Relaxed structures from a DFT study of Se on O's site in Nb2O5 (C2/c)

They can include metastable forms and reference structures, such as a clean host or a free molecule. Learned potentials proposed many of the starting structures, and made any amorphous part.

A periodic cell (Nb20O49Se, charge +5, atomic moments summing to 0.8 μB), relaxed in r2SCAN with forces of up to 0.45 eV/Å left:
70
Lattice="6.3972 -7.3394 0.0298 -7.8231 -2.4465 5.3619 -4.9713 -7.3394 -5.4214" pbc="T T T"
Nb -3.638 -11.111 -4.179
Nb -0.693 -13.457 -4.102
O -5.332 -6.936 -4.136
Nb -3.611 -6.136 -4.05
O -1.685 -10.161 -3.467
O -1.721 -15.074 -3.431
O -4.221 -9.548 -3.021
O 2.113 -11.954 -2.886
O -7.137 -10.079 -2.577
O -0.701 -12.586 -2.506
O -0.688 -7.637 -2.518
O -3.215 -11.889 -2.064
O 3.183 -9.323 -2.115
O -3.216 -6.992 -2.089
Nb -1.513 -10.893 -1.659
Nb 2.314 -10.814 -1.464
Nb -4.236 -8.55 -1.496
O -6.006 -12.648 -1.357
Nb -7.755 -8.495 -1.412
O -5.998 -7.775 -1.435
Nb -1.425 -6.115 -1.378
O 0.348 -5.376 -1.353
Nb -4.242 -13.428 -1.346
O 0.365 -10.47 -1.252
Nb 2.071 -6.261 -1.29
O -8.833 -11.873 -0.755
O -2.416 -14.301 -0.742
O -2.408 -9.441 -0.748
O 3.946 -7.001 -0.711
O -2.651 -4.62 -0.712
O -4.959 -10.074 -0.355
O 1.39 -7.781 -0.28
O 1.407 -2.776 -0.276
O -4.944 -14.942 -0.215
O -7.786 -9.488 0.141
O -1.561 -2.231 0.107
O -7.786 -14.386 0.159
O -1.407 -7.099 0.158
O -1.279 -11.858 0.259
O -3.855 -12.547 0.613
O -10.342 -10.151 0.621
O -3.939 -7.748 0.576
O 2.431 -5.314 0.684
O -4.095 -2.902 0.651
Se -6.017 -4.145 0.753
Nb -4.911 -10.947 1.224
O -6.719 -6.819 1.203
Nb -8.421 -11 1.268
Nb -2.067 -8.62 1.308
Nb -8.609 -6.216 1.31
O -0.439 -4.483 1.262
Nb -2.211 -3.733 1.327
O -6.678 -11.759 1.365
O -0.292 -9.416 1.388
Nb 1.489 -8.467 1.445
Nb -4.9 -6.55 1.653
O -3.124 -10.14 1.95
O -9.559 -7.725 1.97
O -3.314 -5.283 1.967
O -5.636 -9.386 2.367
O -5.874 -4.613 2.445
O 0.648 -7.033 2.463
O -2.193 -7.577 2.813
O -8.563 -5.182 2.815
O -4.659 -2.102 3.343
O -4.719 -7 3.484
Nb -2.788 -10.952 4.02
Nb -2.782 -6.053 4.049
O -1.02 -10.219 4.053
Nb -5.635 -3.531 4.207

A periodic cell (Nb20O49Se, charge +5, atomic moments summing to 0.8 μB), relaxed in r2SCAN with forces of up to 0.32 eV/Å left:
70
Lattice="6.3972 -7.3394 0.0298 -7.8231 -2.4465 5.3619 -4.9713 -7.3394 -5.4214" pbc="T T T"
Nb -0.766 -13.65 -4.317
Nb -3.516 -11.071 -4.115
Nb -3.443 -6.16 -4.147
O -5.341 -6.786 -4.007
O -1.731 -15.038 -3.399
O -1.697 -10.203 -3.405
O -4.223 -9.511 -2.993
O 2 -11.953 -2.686
O -7.082 -10.055 -2.546
O -0.832 -7.611 -2.493
O -0.551 -12.626 -2.405
O -3.141 -11.881 -2.053
O 3.202 -9.312 -2.08
O -3.36 -6.943 -1.992
Se -5.427 -5.721 -1.708
Nb -4.199 -13.369 -1.356
Nb -7.843 -8.573 -1.368
Nb -4.229 -8.649 -1.408
O -6.027 -7.788 -1.381
O 0.286 -5.36 -1.36
O -5.967 -12.602 -1.297
Nb -1.466 -10.89 -1.343
O 0.389 -10.29 -1.295
Nb 1.966 -6.263 -1.274
Nb -1.512 -6.077 -1.338
Nb 2.266 -10.594 -1.162
O -2.442 -14.323 -0.7
O -8.831 -11.863 -0.723
O -2.455 -9.377 -0.676
O 3.981 -6.998 -0.707
O -2.656 -4.572 -0.644
O -5.031 -10.072 -0.294
O 1.443 -2.781 -0.254
O -4.975 -14.924 -0.239
O 1.438 -7.797 -0.22
O -1.505 -2.224 0.097
O -7.81 -14.356 0.244
O -1.428 -11.932 0.152
O -7.824 -9.507 0.183
O -1.452 -7.031 0.206
O -10.344 -10.153 0.613
O -3.913 -12.555 0.661
O -3.987 -7.637 0.661
O 2.443 -5.324 0.697
O -4.031 -2.87 0.741
O -6.683 -6.78 1.209
Nb -8.524 -11.065 1.339
Nb -4.967 -11.012 1.274
Nb -8.518 -6.149 1.265
O -6.737 -11.754 1.379
O -0.402 -9.323 1.39
Nb -2.17 -8.543 1.385
O -0.338 -4.448 1.352
Nb -2.109 -3.74 1.372
Nb 1.331 -8.583 1.511
Nb -4.907 -6.366 1.771
O -3.168 -10.112 1.989
O -9.634 -7.647 1.968
O -3.186 -5.268 2.041
O -5.71 -9.464 2.443
O -5.667 -4.565 2.37
O 0.684 -7.017 2.494
O -8.484 -5.162 2.819
O -2.186 -7.569 2.934
O -4.65 -2.084 3.363
O -4.727 -7.035 3.502
Nb -2.691 -10.993 3.974
Nb -5.631 -3.712 3.993
O -0.99 -10.203 4.115
Nb -2.723 -6.039 4.146

A periodic cell (Nb20O49Se, charge +6), relaxed in HSE06 with forces of up to 0.14 eV/Å left:
70
Lattice="6.3972 -7.3394 0.0298 -7.8231 -2.4465 5.3619 -4.9713 -7.3394 -5.4214" pbc="T T T"
Nb -0.649 -13.521 -4.058
O -5.282 -6.795 -4.072
Nb -3.529 -6.035 -4.093
Nb -3.436 -10.959 -4.039
O -1.738 -15.008 -3.394
O -1.706 -10.092 -3.425
O 2.14 -11.898 -2.889
O -4.242 -9.517 -2.896
O -7.052 -9.934 -2.677
O -0.737 -12.473 -2.618
O -0.738 -7.562 -2.629
O -3.228 -11.886 -2.052
O 3.158 -9.318 -2.136
O -3.224 -6.972 -2.103
Nb 2.294 -10.824 -1.496
Nb -4.247 -13.341 -1.384
O -6.064 -12.762 -1.387
Nb -1.372 -10.992 -1.392
Nb -7.757 -8.451 -1.416
Nb -4.148 -8.482 -1.445
Nb -1.456 -6.066 -1.423
O 0.447 -10.467 -1.281
O -5.979 -7.824 -1.321
O 0.346 -5.472 -1.306
Nb 2.027 -6.264 -0.963
O -2.478 -14.322 -0.766
O -8.879 -11.925 -0.773
O -2.48 -9.471 -0.726
O 3.978 -7.001 -0.668
O -2.615 -4.575 -0.701
O -4.946 -14.897 -0.207
O 1.443 -2.716 -0.167
O 1.515 -7.854 -0.132
O -7.884 -14.436 0.027
O -1.412 -7.084 0.042
O -1.583 -2.159 0.001
O -1.417 -11.976 0.093
O -5.062 -9.68 0.139
O -7.829 -9.517 0.05
O -3.963 -12.502 0.551
O -10.325 -10.086 0.581
O -3.848 -7.565 0.557
O 2.43 -5.264 0.662
O -4.184 -3.124 0.737
Nb -2.074 -8.552 1.235
O -6.854 -6.909 1.215
Nb -8.573 -6.099 1.244
Se -4.701 -4.748 1.229
O -6.706 -11.72 1.301
Nb -4.947 -11.088 1.321
Nb -8.469 -11.008 1.271
O -0.259 -4.362 1.345
Nb -1.894 -3.53 1.251
O -0.347 -9.296 1.37
Nb -5.395 -7.989 1.506
Nb 1.344 -8.51 1.634
O -3.187 -10.019 2.02
O -9.589 -7.607 1.954
O -3.195 -5.037 1.996
O 0.644 -7.02 2.48
O -5.728 -4.482 2.48
O -5.805 -9.524 2.569
O -2.178 -7.522 2.708
O -8.592 -5.076 2.706
O -4.791 -7.275 3.157
O -4.646 -2.115 3.324
Nb -2.768 -10.823 3.905
Nb -2.843 -6.137 3.978
O -1.01 -10.281 4.077
Nb -5.604 -3.572 4.275

A periodic cell (Nb20O49Se, charge +5, net moment 1 μB), relaxed in HSE06 with forces of up to 0.15 eV/Å left:
70
Lattice="6.3972 -7.3394 0.0298 -7.8231 -2.4465 5.3619 -4.9713 -7.3394 -5.4214" pbc="T T T"
Nb -0.647 -13.508 -4.071
O -5.287 -6.794 -4.051
Nb -3.535 -6.017 -4.059
Nb -3.507 -10.953 -4.046
O -1.71 -14.986 -3.399
O -1.721 -10.081 -3.411
O -4.26 -9.517 -2.884
O 2.155 -11.922 -2.784
O -7.043 -9.921 -2.652
O -0.72 -12.462 -2.621
O -0.738 -7.551 -2.626
O -3.224 -11.896 -2.068
O 3.147 -9.322 -2.097
O -3.217 -6.989 -2.078
Nb -4.219 -13.413 -1.456
O -6.058 -12.762 -1.4
Nb -1.388 -11.018 -1.397
Nb 2.276 -10.808 -1.386
Nb -7.757 -8.452 -1.397
Nb -4.127 -8.502 -1.422
Nb -1.459 -6.06 -1.391
O 0.336 -5.422 -1.312
O 0.426 -10.455 -1.244
O -5.955 -7.826 -1.22
Nb 2.035 -6.154 -0.992
O -2.481 -14.328 -0.754
O -8.876 -11.917 -0.787
O -2.47 -9.489 -0.722
O 3.973 -7.001 -0.662
O -2.586 -4.582 -0.669
O -4.958 -14.886 -0.172
O 1.449 -7.735 -0.158
O 1.452 -2.689 -0.151
O -7.87 -14.431 0.015
O -1.398 -7.1 0.049
O -1.444 -2.136 0.013
O -1.416 -12.004 0.094
O -5.055 -9.719 0.149
O -7.829 -9.512 0.055
O -3.972 -12.508 0.578
O -10.329 -10.075 0.578
O -3.808 -7.621 0.555
O -3.957 -2.816 0.65
O 2.437 -5.227 0.655
O -6.935 -6.982 1.243
Nb -1.973 -3.483 1.242
O -6.734 -11.723 1.3
Nb -8.516 -11.016 1.289
Nb -2.048 -8.579 1.264
Nb -8.617 -6.091 1.26
Se -4.786 -5.129 1.275
O -0.31 -4.343 1.318
Nb -4.97 -11.128 1.352
O -0.298 -9.288 1.355
Nb -5.423 -8.024 1.436
Nb 1.464 -8.64 1.468
O -3.166 -10.032 2.017
O -9.606 -7.611 1.976
O -3.223 -5.052 1.981
O 0.72 -7.075 2.494
O -5.741 -4.461 2.45
O -5.809 -9.511 2.553
O -2.166 -7.529 2.714
O -8.597 -5.076 2.722
O -4.802 -7.295 3.125
O -4.615 -2.104 3.337
Nb -2.755 -10.81 3.922
O -0.992 -10.252 4.047
Nb -2.806 -6.105 3.975
Nb -5.581 -3.532 4.226

A periodic cell (Nb20O49Se, charge +4), relaxed in HSE06 with forces of up to 0.14 eV/Å left:
70
Lattice="6.3972 -7.3394 0.0298 -7.8231 -2.4465 5.3619 -4.9713 -7.3394 -5.4214" pbc="T T T"
Nb -0.644 -13.502 -4.067
O -5.287 -6.795 -4.057
Nb -3.514 -6.065 -4.09
Nb -3.512 -10.952 -4.043
O -1.712 -14.976 -3.387
O -1.722 -10.08 -3.408
O -4.263 -9.53 -2.87
O 2.143 -11.959 -2.747
O -0.737 -7.532 -2.656
O -0.715 -12.46 -2.614
O -7.054 -9.937 -2.645
O -3.231 -11.897 -2.068
O 3.124 -9.343 -2.084
O -3.213 -7.005 -2.086
Nb -4.262 -13.4 -1.459
O -6.096 -12.768 -1.442
Nb -1.396 -11.013 -1.396
Nb 2.256 -10.856 -1.356
Nb -4.157 -8.49 -1.417
Nb -7.779 -8.439 -1.398
Nb -1.446 -6.06 -1.398
O -5.967 -7.798 -1.273
O 0.341 -5.402 -1.309
O 0.408 -10.438 -1.244
Nb 2.027 -6.164 -0.971
O -8.878 -11.926 -0.801
O -2.505 -14.321 -0.75
O -2.476 -9.506 -0.721
O -2.546 -4.583 -0.677
O 3.961 -7.021 -0.636
O -4.976 -14.867 -0.166
O 1.458 -2.689 -0.155
O 1.42 -7.716 -0.137
O -7.868 -14.435 0.016
O -7.848 -9.521 0.023
O -1.367 -7.12 0.026
O -1.415 -2.164 0.019
O -1.408 -12.018 0.094
O -5.081 -9.64 0.191
O -10.337 -10.08 0.549
O -3.761 -7.617 0.515
O -3.995 -12.463 0.58
O -3.894 -2.733 0.647
O 2.444 -5.219 0.679
O -7.002 -7.061 1.238
Nb -8.645 -6.088 1.244
Se -4.811 -5.246 1.17
O -6.743 -11.665 1.293
Nb -8.549 -11.003 1.258
Nb -2.033 -8.597 1.257
O -0.309 -4.343 1.324
Nb -2.001 -3.522 1.267
Nb -4.98 -11.072 1.374
O -0.288 -9.303 1.356
Nb 1.479 -8.659 1.478
Nb -5.363 -7.88 1.489
O -3.242 -5.08 1.92
O -3.168 -10.027 2.021
O -9.634 -7.611 1.971
O -5.704 -4.446 2.408
O 0.715 -7.068 2.502
O -5.761 -9.435 2.585
O -2.151 -7.545 2.7
O -8.604 -5.086 2.716
O -4.739 -7.251 3.227
O -4.618 -2.087 3.347
Nb -2.778 -10.849 3.95
O -1.01 -10.272 4.044
Nb -2.859 -6.125 3.957
Nb -5.611 -3.597 4.105

A periodic cell (Nb20O49Se, charge +3, net moment 1 μB), relaxed in HSE06 with forces of up to 0.32 eV/Å left:
70
Lattice="6.3972 -7.3394 0.0298 -7.8231 -2.4465 5.3619 -4.9713 -7.3394 -5.4214" pbc="T T T"
Nb -0.725 -13.497 -4.076
Nb -3.644 -11.118 -4.073
O -5.31 -6.794 -4.096
Nb -3.542 -6.164 -4.087
O -1.745 -15.04 -3.401
O -1.677 -10.087 -3.418
O 2.194 -11.866 -2.901
O -4.207 -9.55 -2.867
O -7.183 -10.086 -2.665
O -0.717 -12.479 -2.618
O -0.763 -7.549 -2.585
O 3.219 -9.314 -2.083
O -3.272 -6.978 -2.051
O -3.177 -11.868 -2.05
Nb -1.452 -10.759 -1.657
Nb 2.216 -10.777 -1.508
O 0.334 -10.212 -1.477
Nb -7.832 -8.525 -1.461
O -6.042 -7.872 -1.456
Nb -4.166 -13.425 -1.367
Nb -4.251 -8.524 -1.418
Nb -1.47 -6.07 -1.356
O -5.957 -12.741 -1.317
O 0.32 -5.473 -1.262
Nb 2.07 -6.265 -1.176
O -2.379 -14.322 -0.707
O -8.791 -11.881 -0.688
O -2.418 -9.455 -0.691
O -2.662 -4.597 -0.724
O 3.959 -7.019 -0.629
Se -5.663 -5.267 -0.303
O -4.933 -9.999 -0.208
O -4.868 -14.9 -0.137
O 1.427 -7.733 -0.128
O 1.466 -2.74 -0.089
O -0.896 -12.09 -0.01
O -7.795 -14.4 0.141
O -7.809 -9.481 0.067
O -1.506 -7.07 0.12
O -1.517 -2.248 0.061
O -3.763 -12.45 0.619
O -10.312 -10.099 0.636
O -4.047 -2.865 0.624
O -4.003 -7.678 0.668
O 2.417 -5.277 0.739
O -6.67 -11.583 1.347
Nb -8.462 -10.921 1.252
Nb -4.876 -10.937 1.293
Nb -8.593 -6.178 1.331
O -0.441 -4.388 1.295
Nb -2.278 -3.785 1.314
O -0.349 -9.257 1.403
Nb -2.108 -8.555 1.359
Nb 1.44 -8.678 1.452
O -6.779 -6.933 1.485
Nb -4.99 -6.576 1.839
O -3.12 -10.062 1.985
O -9.55 -7.635 2.009
O -3.247 -5.298 2.03
O -5.595 -9.388 2.528
O 0.758 -7.068 2.576
O -5.667 -4.74 2.617
O -8.539 -5.112 2.746
O -2.192 -7.557 2.834
O -4.654 -2.138 3.345
O -4.678 -7.039 3.627
Nb -2.795 -10.951 4.061
Nb -2.75 -6.043 4.115
Nb -5.641 -3.706 4.062
O -7.41 -2.996 4.066

A periodic cell (Nb20O49Se, charge +2), relaxed in HSE06 with forces of up to 0.21 eV/Å left:
70
Lattice="6.3972 -7.3394 0.0298 -7.8231 -2.4465 5.3619 -4.9713 -7.3394 -5.4214" pbc="T T T"
Nb -0.745 -13.51 -4.092
Nb -3.622 -11.106 -4.069
O -5.321 -6.785 -4.09
Nb -3.552 -6.154 -4.08
O -1.754 -15.037 -3.406
O -1.699 -10.104 -3.402
O 2.206 -11.85 -2.924
O -4.203 -9.554 -2.866
O -0.764 -12.459 -2.666
O -7.211 -10.116 -2.656
O -0.78 -7.561 -2.578
O 3.207 -9.322 -2.062
O -3.202 -11.876 -2.043
O -3.292 -6.976 -2.047
Nb -1.45 -10.821 -1.568
Nb 2.177 -10.805 -1.491
O 0.326 -10.201 -1.483
O -6.07 -8.004 -1.499
Nb -4.184 -13.426 -1.368
Nb -7.874 -8.564 -1.44
Nb -4.263 -8.538 -1.413
Nb -1.482 -6.071 -1.364
O -5.979 -12.751 -1.324
O 0.308 -5.462 -1.282
Nb 2.07 -6.214 -1.22
O -2.394 -14.324 -0.701
O -8.81 -11.883 -0.689
O -2.437 -9.471 -0.69
O -2.649 -4.598 -0.729
O 3.943 -7.012 -0.648
Se -5.645 -5.351 -0.413
O -4.935 -10.017 -0.188
O -4.883 -14.912 -0.147
O 1.417 -7.685 -0.132
O 1.454 -2.73 -0.09
O -0.923 -12.06 -0.041
O -7.813 -14.406 0.113
O -7.845 -9.504 0.082
O -1.508 -7.071 0.112
O -1.496 -2.237 0.066
O -3.786 -12.457 0.617
O -4.006 -2.807 0.622
O -10.333 -10.104 0.652
O -3.994 -7.684 0.661
O 2.411 -5.267 0.716
O -6.697 -11.605 1.342
Nb -8.505 -10.979 1.286
Nb -4.902 -10.963 1.307
Nb -8.584 -6.17 1.313
O -0.429 -4.374 1.3
Nb -2.265 -3.769 1.299
O -0.356 -9.249 1.383
Nb 1.438 -8.654 1.415
Nb -2.119 -8.562 1.353
O -6.786 -6.899 1.497
Nb -4.98 -6.488 1.744
O -3.139 -10.062 1.982
O -9.544 -7.633 1.995
O -3.243 -5.286 2.008
O -5.626 -9.424 2.527
O 0.749 -7.064 2.572
O -5.678 -4.71 2.631
O -8.553 -5.099 2.732
O -2.191 -7.557 2.823
O -4.673 -2.127 3.341
O -4.691 -7.023 3.565
Nb -2.82 -10.956 4.046
O -1.04 -10.319 4.082
Nb -2.781 -6.042 4.095
Nb -5.666 -3.683 4.066

A periodic cell (Nb20O49Se, charge +1, net moment 1 μB), relaxed in HSE06 with forces of up to 0.22 eV/Å left:
70
Lattice="6.3972 -7.3394 0.0298 -7.8231 -2.4465 5.3619 -4.9713 -7.3394 -5.4214" pbc="T T T"
Nb -0.717 -13.501 -4.056
Nb -3.561 -11.074 -4.058
Nb -3.503 -6.128 -4.08
O -5.3 -6.751 -4.037
O -1.735 -15.03 -3.406
O -1.727 -10.104 -3.399
O 2.241 -11.801 -2.946
O -4.206 -9.519 -2.868
O -7.204 -10.108 -2.66
O -0.783 -12.462 -2.616
O -0.766 -7.567 -2.57
O -3.232 -11.873 -2.035
O 3.237 -9.289 -2.031
O -3.262 -6.967 -2.032
Nb 2.178 -10.778 -1.497
O -6.062 -8.021 -1.456
Nb -4.182 -13.434 -1.374
Nb -1.45 -10.928 -1.4
O 0.339 -10.249 -1.431
Nb -7.857 -8.575 -1.412
Nb -4.229 -8.532 -1.401
Nb -1.458 -6.05 -1.371
O -5.979 -12.761 -1.335
O 0.351 -5.454 -1.286
Nb 2.104 -6.193 -1.213
O -2.51 -4.529 -0.757
O -2.417 -14.343 -0.705
O -8.802 -11.896 -0.699
O -2.442 -9.431 -0.71
O 3.977 -6.989 -0.629
Se -5.305 -5.486 -0.535
O -4.904 -14.948 -0.181
O -4.922 -10.035 -0.192
O 1.452 -7.679 -0.132
O 1.471 -2.73 -0.111
O -7.806 -14.397 0.132
O -1.394 -11.972 0.084
O -7.852 -9.535 0.086
O -1.504 -7.043 0.118
O -1.46 -2.188 0.104
O -10.33 -10.111 0.647
O -3.981 -2.812 0.614
O -3.913 -12.522 0.666
O -3.978 -7.733 0.732
O 2.433 -5.253 0.725
Nb -8.535 -11.033 1.327
Nb -4.906 -10.971 1.311
Nb -2.111 -8.565 1.347
Nb -8.572 -6.108 1.303
O -0.386 -4.344 1.326
Nb -2.223 -3.777 1.302
O -6.705 -11.611 1.376
O -0.331 -9.245 1.352
Nb 1.463 -8.655 1.406
O -6.782 -6.869 1.461
Nb -4.988 -6.46 1.708
O -3.12 -10.07 1.975
O -9.542 -7.646 1.969
O -3.197 -5.291 2.016
O -5.615 -9.42 2.542
O 0.758 -7.071 2.561
O -5.65 -4.702 2.6
O -2.157 -7.579 2.834
O -8.555 -5.117 2.776
O -4.666 -2.135 3.335
O -4.653 -7.022 3.539
Nb -2.807 -10.943 4.064
O -1.013 -10.317 4.067
Nb -2.775 -6.057 4.093
Nb -5.643 -3.68 4.059

A periodic cell (Nb20O49Se), relaxed in HSE06 with forces of up to 0.13 eV/Å left:
70
Lattice="6.3972 -7.3394 0.0298 -7.8231 -2.4465 5.3619 -4.9713 -7.3394 -5.4214" pbc="T T T"
Nb -0.723 -13.495 -4.053
Nb -3.497 -6.128 -4.073
Nb -3.557 -11.056 -4.034
O -5.303 -6.744 -4.024
O -1.73 -15.021 -3.405
O -1.73 -10.102 -3.388
O 2.228 -11.802 -2.956
O -4.201 -9.509 -2.818
O -7.206 -10.095 -2.666
O -0.784 -12.464 -2.605
O -0.731 -7.562 -2.581
O -3.239 -11.88 -2.028
O 3.236 -9.301 -2.021
O -3.221 -6.98 -2.049
Nb 2.16 -10.774 -1.509
Nb -4.201 -13.433 -1.367
O -6 -12.785 -1.353
Nb -1.448 -10.939 -1.379
O 0.33 -10.215 -1.445
Nb -7.861 -8.569 -1.414
Nb -4.228 -8.49 -1.361
O -6.07 -8.003 -1.443
Nb -1.454 -6.043 -1.369
Nb 2.134 -6.141 -1.253
O 0.361 -5.453 -1.29
O -2.457 -4.505 -0.765
O -2.427 -14.346 -0.703
O -8.804 -11.9 -0.7
O -2.431 -9.434 -0.723
O 3.984 -6.988 -0.629
Se -5.264 -5.452 -0.494
O -4.91 -14.968 -0.19
O -4.924 -10.052 -0.197
O 1.47 -7.645 -0.126
O 1.463 -2.71 -0.083
O -7.814 -14.399 0.127
O -1.496 -11.952 0.117
O -7.854 -9.542 0.075
O -1.501 -7.042 0.117
O -1.449 -2.172 0.115
O -3.977 -2.805 0.6
O -3.962 -12.551 0.671
O -10.327 -10.115 0.651
O 2.438 -5.232 0.729
O -3.943 -7.832 0.755
Nb -8.53 -11.038 1.332
Nb -4.904 -10.986 1.305
O -0.324 -9.25 1.323
Nb -2.13 -8.576 1.348
Nb -8.559 -6.119 1.31
O -0.381 -4.332 1.34
Nb -2.218 -3.767 1.295
O -6.708 -11.626 1.363
Nb 1.456 -8.638 1.38
O -6.829 -6.903 1.469
Nb -5.002 -6.396 1.57
O -3.108 -10.108 1.983
O -9.562 -7.658 1.969
O -3.179 -5.281 2.007
O -5.616 -9.453 2.548
O 0.758 -7.075 2.566
O -5.65 -4.728 2.641
O -2.133 -7.6 2.838
O -8.556 -5.131 2.795
O -4.667 -2.134 3.33
O -4.626 -7.038 3.497
Nb -2.806 -10.945 4.059
O -1.014 -10.313 4.066
Nb -2.814 -6.076 4.072
Nb -5.638 -3.671 4.065

A periodic cell (Nb20O49Se, charge +6), relaxed in DD-RSH-CAM with forces of up to 0.20 eV/Å left:
70
Lattice="6.3972 -7.3394 0.0298 -7.8231 -2.4465 5.3619 -4.9713 -7.3394 -5.4214" pbc="T T T"
Nb -0.655 -13.512 -4.069
O -5.285 -6.752 -4.075
Nb -3.525 -6.032 -4.087
Nb -3.418 -10.957 -4.03
O -1.738 -14.988 -3.383
O -1.701 -10.08 -3.418
O 2.159 -11.901 -2.876
O -4.218 -9.529 -2.87
O -7.061 -9.914 -2.709
O -0.752 -7.55 -2.655
O -0.752 -12.459 -2.645
O -3.224 -11.898 -2.056
O 3.146 -9.325 -2.142
O -3.229 -6.987 -2.106
Nb 2.298 -10.833 -1.494
Nb -4.239 -13.345 -1.369
O -6.059 -12.795 -1.387
Nb -1.37 -11.006 -1.394
Nb -7.755 -8.456 -1.423
Nb -4.14 -8.494 -1.434
Nb -1.466 -6.078 -1.431
O 0.451 -10.508 -1.276
O -5.976 -7.862 -1.32
O 0.337 -5.522 -1.292
Nb 2.028 -6.279 -0.96
O -2.475 -14.33 -0.758
O -8.878 -11.928 -0.774
O -2.48 -9.487 -0.716
O 3.977 -7.014 -0.666
O -2.612 -4.577 -0.701
O -4.93 -14.888 -0.184
O 1.528 -7.846 -0.105
O 1.469 -2.701 -0.139
O -7.899 -14.441 0.002
O -7.839 -9.526 0.027
O -1.443 -7.096 0.023
O -1.601 -2.167 -0.025
O -1.43 -11.993 0.075
O -5.059 -9.674 0.167
O -3.967 -12.492 0.546
O -10.325 -10.074 0.567
O -3.859 -7.581 0.561
O 2.429 -5.257 0.646
O -4.19 -3.128 0.739
Nb -2.082 -8.545 1.231
O -6.869 -6.92 1.224
Nb -8.574 -6.104 1.238
Se -4.68 -4.729 1.243
Nb -1.885 -3.517 1.238
O -6.707 -11.685 1.301
Nb -4.944 -11.086 1.328
Nb -8.47 -11 1.262
O -0.248 -4.317 1.343
O -0.351 -9.253 1.379
Nb -5.401 -7.984 1.516
Nb 1.344 -8.502 1.652
O -3.183 -10.017 2.029
O -9.593 -7.601 1.962
O -3.187 -5.01 1.998
O 0.659 -7.023 2.505
O -5.699 -4.463 2.485
O -5.792 -9.514 2.576
O -2.201 -7.508 2.688
O -8.608 -5.072 2.682
O -4.803 -7.279 3.154
O -4.645 -2.114 3.322
Nb -2.772 -10.83 3.892
Nb -2.84 -6.137 3.971
O -1.013 -10.322 4.077
Nb -5.602 -3.576 4.279

A periodic cell (Nb20O49Se, charge +5, net moment 1 μB), relaxed in DD-RSH-CAM with forces of up to 0.17 eV/Å left:
70
Lattice="6.3972 -7.3394 0.0298 -7.8231 -2.4465 5.3619 -4.9713 -7.3394 -5.4214" pbc="T T T"
Nb -0.657 -13.5 -4.085
O -5.294 -6.75 -4.056
Nb -3.494 -10.946 -4.038
Nb -3.536 -6.003 -4.049
O -1.709 -14.969 -3.395
O -1.715 -10.064 -3.404
O -4.237 -9.531 -2.855
O 2.171 -11.918 -2.774
O -0.736 -12.445 -2.651
O -7.055 -9.901 -2.682
O -0.751 -7.539 -2.647
O -3.215 -11.907 -2.072
O 3.137 -9.328 -2.104
O -3.222 -7.001 -2.078
Nb -4.193 -13.422 -1.444
O -6.04 -12.788 -1.388
Nb -1.383 -11.031 -1.398
Nb 2.28 -10.81 -1.382
Nb -7.753 -8.467 -1.407
Nb -4.118 -8.514 -1.407
Nb -1.475 -6.067 -1.398
O 0.325 -5.468 -1.306
O 0.433 -10.494 -1.235
O -5.955 -7.868 -1.225
Nb 2.029 -6.163 -0.991
O -8.877 -11.914 -0.79
O -2.478 -14.34 -0.749
O -2.465 -9.503 -0.711
O 3.977 -7.009 -0.663
O -2.589 -4.581 -0.665
O -4.941 -14.881 -0.152
O 1.465 -7.726 -0.135
O 1.473 -2.671 -0.125
O -7.885 -14.433 -0.01
O -7.834 -9.524 0.034
O -1.434 -7.105 0.033
O -1.459 -2.142 -0.016
O -1.426 -12.023 0.076
O -5.051 -9.725 0.171
O -3.971 -12.503 0.581
O -10.329 -10.063 0.569
O -3.825 -7.651 0.559
O 2.43 -5.22 0.636
O -3.959 -2.805 0.646
O -6.943 -7.003 1.235
Nb -1.969 -3.46 1.221
O -6.735 -11.7 1.303
Nb -8.515 -11.01 1.284
Nb -2.058 -8.568 1.263
Nb -8.613 -6.096 1.256
Se -4.772 -5.121 1.302
O -0.304 -4.295 1.315
Nb -4.97 -11.133 1.356
O -0.302 -9.24 1.36
Nb -5.435 -8.03 1.446
Nb 1.467 -8.64 1.477
O -3.158 -10.027 2.028
O -9.61 -7.605 1.985
O -3.219 -5.028 1.99
O 0.737 -7.079 2.517
O -5.719 -4.454 2.461
O -5.804 -9.51 2.552
O -2.196 -7.51 2.699
O -8.607 -5.074 2.7
O -4.835 -7.313 3.118
O -4.616 -2.108 3.332
Nb -2.754 -10.808 3.906
O -0.991 -10.287 4.043
Nb -2.784 -6.096 3.976
Nb -5.571 -3.527 4.241
